Computed values

Calculations on In4HgTe3 in P2/c, No. 13 with DFT-HSE06 yield a calculated band-gap energy of 0.00 eV.
Calculations on Ca4Nb2O9 in P-3c1 with DFT-HSE06 yield a calculated band-gap energy of 5.58 eV.
Calculations on ordered MgTe0.75Se0.25 in P-4m2, No. 115 with DFT-HSE06 yield a calculated band-gap energy of 3.05 eV.
When PbSeO4 (P21/c) is measured, the band gap is 4.3 eV (powder, diffuse reflectance). Calculations on PbSeO4 in P2_1/c, No. 14 with DFT-HSE06 yield a calculated band-gap energy of 5.01 eV.
Calculations on IrPSe4 in P2/m, No. 10 with DFT-HSE06 yield a calculated band-gap energy of 0.81 eV.
Calculations on ordered In0.5Ga0.5As0.5P0.5 in R3m, No. 160 with r²SCAN+rVV10 yield a calculated band-gap energy of 0.79 eV.
In experiments on Mg0.2Zn0.8O (wurtzite, P63mc), the band gap is 3.58 eV (film, 300 K, UV-Vis transmittance and reflectance). With DFT-HSE06, we obtain for ordered Mg0.2Zn0.8O in P3m1, No. 156 a calculated band-gap energy of 2.73 eV.
With DFT-r2SCAN, we obtain for Ru3CoY2 in R-3m, No. 166 a calculated band-gap energy of 0.00 eV.
With DD-RSH-CAM with spin-orbit coupling, we obtain for ordered Mg0.75Cd0.25S in P-43m, No. 215 a calculated band-gap energy of 4.72 eV.
In experiments on Li2GeO3 (Cmc21), the optical gap is 6.0 eV. With HSEsol, we obtain for Li2GeO3 in Cmc21 a calculated band-gap energy of 5.73 eV.
With DFT-r2SCAN, we obtain for ZnHg2O3 in Cmc2_1, No. 36 a calculated band-gap energy of 0.00 eV.
Calculations on Ta2SnO6 in C2/c, No. 15 with DD-r²SCANH with spin-orbit coupling yield a calculated band-gap energy of 3.42 eV.
With DFT-r2SCAN, we obtain for AlPtAc in Pnma, No. 62 a calculated band-gap energy of 0.00 eV.
Calculations on ordered Ge0.5Si0.5O2 in I-4, No. 82 with DFT-HSE06 yield a calculated band-gap energy of 6.74 eV.
With DFT-r2SCAN, we obtain for InLa2N in Cmcm, No. 63 a calculated band-gap energy of 0.00 eV.
With DFT-HSE06, we obtain for Ti6Bi7LaO24 in P1, No. 1 a calculated band-gap energy of 3.83 eV.
With DFT-HSE06, we obtain for CuGa2AsSe2 in I-4m2 a calculated band-gap energy of 0.87 eV.
Experiment gives Mg2SiO4 (forsterite, Pnma) a band gap of 8.7 eV (300 K, normal-incidence specular reflectance). Calculations on ringwoodite (Mg2SiO4) with DFT-HSE06 yield a calculated band-gap energy of 7.02 eV.
Calculations on Ca2TbRuO6 in P21/c with DFT-HSE06 (remark: 4f levels left out) yield a calculated band-gap energy of 2.51 eV.
Calculations on AgCdInS3 in C2221 with DFT-HSE06 yield a calculated band-gap energy of 1.64 eV.
When Cd0.75Zn0.25O (alloy, Fm-3m) is measured, the optical gap is 2.8 eV. With DFT-HSE06, we obtain for ordered Cd0.75Zn0.25O in Pmn2_1, No. 31 a calculated band-gap energy of 1.31 eV.
Calculations on AuTi3O in Pm-3m, No. 221 with DFT-r2SCAN yield a calculated band-gap energy of 0.00 eV.
Calculations on C4N6 in Cmce, No. 64 with DFT-HSE06 yield a calculated band-gap energy of 3.23 eV.
Experiment gives VZn2BiO6 (P-1) a band gap of 2.4 eV (powder, diffuse reflectance). With DD-RSH-CAM with spin-orbit coupling, we obtain for VZn2BiO6 in P-1, No. 2 a calculated band-gap energy of 5.09 eV.
With DFT-HSE06, we obtain for MgBiF6 in R-3, No. 148 a calculated band-gap energy of 0.91 eV.
With DFT-r2SCAN, we obtain for Sr3Hf2O7 in Cmcm a calculated band-gap energy of 4.53 eV.
With DFT-HSE06, we obtain for CoSeO4·H2O in C2/c, No. 15 a calculated band-gap energy of 4.31 eV.
In the lab, Cd0.8Zn0.2Te (alloy, F-43m) shows an optical gap of 1.57 eV (300 K, transmission cut-on energy, optical transmission). Calculations on ordered Cd0.8Zn0.2Te in R3m, No. 160 with G0W0 with spin-orbit coupling yield a calculated band-gap energy of 1.52 eV.
With DD-r²SCANH with spin-orbit coupling, we obtain for NbMg2N3 in P2_1/c, No. 14 a calculated band-gap energy of 2.44 eV.
Experiment gives PbCu2O2 (C2/c) a band gap of 1.7 eV (powder, optical measurement). With r²SCANh, we obtain for PbCu2O2 in C2/c a calculated band-gap energy of 1.57 eV.
With DFT-HSE06, we obtain for Na3Ti2Si2O12P in Cc, No. 9 a calculated band-gap energy of 4.76 eV.
Calculations on orthorhombic WF6 with DD-r²SCANH with spin-orbit coupling yield a calculated band-gap energy of 9.94 eV.